Calculated properties

formula; space group; system; expt.; method; result
Nb8SeS; P4/nmm; -; -; r2SCAN+rVV10; "density 7.88 g/cm³; energy above competing phases 17 meV/atom; cohesive energy 6.42 eV/atom; states at Fermi level 0.80 per eV per atom"
BeAl2O4 (beryllium aluminium oxide); Fd-3m; -; "BeAl2O4 (chrysoberyl): shear modulus = 160 GPa (single crystal, 298 K, isotropic aggregate value); BeAl2O4 (Pnma): Young's modulus = 446 GPa"; PBE; "shear modulus 150 GPa; Young's modulus 362 GPa"
CuFeO(PO4); C2/c; -; -; r2SCAN+rVV10; magnetic moment 0.00 μB per atom
RbPdCrF6; F-43m; -; -; r2SCAN+U; "density 4.33 g/cm³; energy above competing phases 41 meV/atom"
KNiF4; R-3; -; -; r2SCAN+U; magnetic moment 0.17 μB per atom
Hg2IBr3; Pmc21; -; -; HSE06; theoretical least direct gap 3.09 eV
Co3F8; Cmmm; -; -; r2SCAN+U; formation energy -2.17 eV per atom
KCrCl3; C2/c; -; -; r2SCAN+U; magnetic moment 0.80 μB per atom
TlPO2F2 (thallium(I) difluorophosphate); P21/m; -; -; rev-vdW-DF2; formation energy -2.19 eV per atom
Zn2GaZr2N5; R3m; -; -; evGW0 from PBE; least direct gap by evGW0 3.39 eV
ZnTe (zinc telluride); F-43m; gap: HSE06, wavelength: 589, thickness: 500; -; HSE06 (with PBE's spin-orbit coupling added); theoretical excess of the least direct gap over the band gap with spin-orbit coupling 0.00 eV
LiI; P63/mmc; -; LiI (Fm-3m): volume = 27.00 Å³/atom (diffraction); r2SCAN; volume 27.1 Å³ per atom